{"formula": "Cs3TeF", "sg": "Pm-3m, #221", "xc": "SevenNet-0+D3(BJ) (machine-learned potential)", "volume [A^3/atom]": 39.3}
{"formula": "W2MoS3Se3", "sg": "Cm", "xc": "rev-vdW-DF2", "volume [A^3/atom]": 19.6}
{"formula": "Sn4Se5S3", "sg": "Cm", "xc": "MACE-MPA-0+D3(BJ) (machine-learned potential)", "volume [A^3/atom]": 24.3}
{"formula": "TaNb5W6", "sg": "Cm", "xc": "PET-OMat-S (machine-learned potential)", "volume [A^3/atom]": 17.1}
{"formula": "Zn3HgCd4Te8", "sg": "C2, #5", "xc": "Stillinger-Weber (force field)", "volume [A^3/atom]": 31.7}
{"formula": "PdAl2", "sg": "Fm-3m, #225", "xc": "PET-OMAD-S (machine-learned potential)", "volume [A^3/atom]": 17.0}
{"formula": "ordered In0.75Ga0.25S", "sg": "Pm, #6", "xc": "r2SCAN+D3(BJ)", "volume [A^3/atom]": 25.1}
{"formula": "L10 PdAu", "sg": "P4/mmm", "xc": "DFT (LDA)", "volume [A^3/atom]": 15.3}
{"formula": "fluorite-type AuIn2", "xc": "DFT-PBE", "volume [A^3/atom]": 24.9, "expt.": "volume 22.91 Å³/atom (diffraction)"}
{"formula": "MnSiSb2", "sg": "P3m1", "xc": "PET-OMat-S (machine-learned potential)", "volume [A^3/atom]": 28.8}
{"formula": "LuScSi2O7", "sg": "C2, #5", "xc": "MACE-MPA-0 (machine-learned potential)", "volume [A^3/atom]": 12.3}
{"formula": "ordered In0.5Ga0.5N", "sg": "P3m1, #156", "xc": "PET-OMAD-S (machine-learned potential)", "volume [A^3/atom]": 13.4}
{"formula": "Ti2CoNiSi2", "sg": "Pmn21, #31", "xc": "PET-OMat-S (machine-learned potential)", "volume [A^3/atom]": 13.1}
{"formula": "Ca2Pd2Ge", "sg": "Fdd2, #43", "xc": "PET-OMat-S (machine-learned potential)", "volume [A^3/atom]": 22.0}
{"formula": "Ca2AsCl", "sg": "P3m1, #156", "xc": "DFT-PBE", "volume [A^3/atom]": 30.0}
{"formula": "Hf2SiGeO8", "sg": "P-4m2, #115", "xc": "MACE-MPA-0+D3(BJ) (machine-learned potential)", "volume [A^3/atom]": 24.3}
{"formula": "Hf4CN3", "sg": "Pm-3m, #221", "xc": "PET-MAD-S 1.6 (machine-learned potential)", "volume [A^3/atom]": 11.8}
{"formula": "GdYGe2", "sg": "Amm2, #38", "xc": "DFT-PBEsol", "volume [A^3/atom]": 22.3}
{"formula": "Fe", "sg": "Fm-3m, #225", "xc": "DFT (LDA)", "remark": "doubtful", "volume [A^3/atom]": 9.6, "expt.": "volume 11.58 Å³/atom (diffraction)"}
{"formula": "CoCu2", "sg": "I4/mmm, #139", "xc": "PET-OMat-S (machine-learned potential)", "volume [A^3/atom]": 11.5}
{"formula": "SnSi5", "sg": "I-4m2", "xc": "PET-OMAD-S (machine-learned potential)", "volume [A^3/atom]": 22.1}
{"formula": "BaSrZnWO6", "sg": "F-43m, #216", "xc": "DFT (LDA)", "volume [A^3/atom]": 12.5}
{"formula": "β-Lu2Si2O7", "xc": "DFT-PBEsol", "volume [A^3/atom]": 12.6, "expt.": "volume 12.51 Å³/atom (293 K, diffraction)"}
{"formula": "hexagonal YH3O3", "sg": "P63/m", "xc": "DFT (LDA)", "volume [A^3/atom]": 8.0, "expt.": "volume 8.59 Å³/atom (diffraction)"}
{"formula": "Ti2Ag", "sg": "I4/mmm, #139", "xc": "EAM (force field)", "volume [A^3/atom]": 17.9}
{"formula": "LiCu", "sg": "P4/mmm, #123", "xc": "DFT (r2SCAN)", "volume [A^3/atom]": 12.6}
{"formula": "gray antimony (Sb)", "xc": "DFT-PBE", "volume [A^3/atom]": 31.9, "expt.": "volume 30.20 Å³/atom (diffraction)"}
{"formula": "RbH2PO4", "sg": "P21/m", "xc": "AM05", "volume [A^3/atom]": 13.3, "expt.": "volume 13.58 Å³/atom (diffraction)"}
{"formula": "Mg2Ge2C2SeS", "sg": "Fmm2, #42", "xc": "PET-MAD-S 1.6 (machine-learned potential)", "volume [A^3/atom]": 17.4}
{"formula": "AlN", "xc": "r2SCAN+D4", "volume [A^3/atom]": 10.3, "expt.": "volume 10.43 Å³/atom (diffraction)"}
{"formula": "Sb4AsTe4Br", "sg": "Cm", "xc": "MACE-MPA-0+D3(BJ) (machine-learned potential)", "volume [A^3/atom]": 30.6}
{"formula": "Zn4TeSSe2", "sg": "Cm, #8", "xc": "PET-OMAD-S (machine-learned potential)", "volume [A^3/atom]": 22.9}